Calculated properties

* PdPb2 (I4/mcm), +1% biaxial strain in the (001) plane, other dimensions held: PBEsol calculated band gap 0.00 eV [observed: unstrained PdPb2 (C16, I4/mcm): band gap 0 eV (a metal, no gap)]
* alpha-Ti (#194), ε_[0001] = +2.25%, uniaxial: PBE calculated band gap 0.00 eV [observed: unstrained Ti (P63/mmc): band gap 0 eV (a metal, no gap)]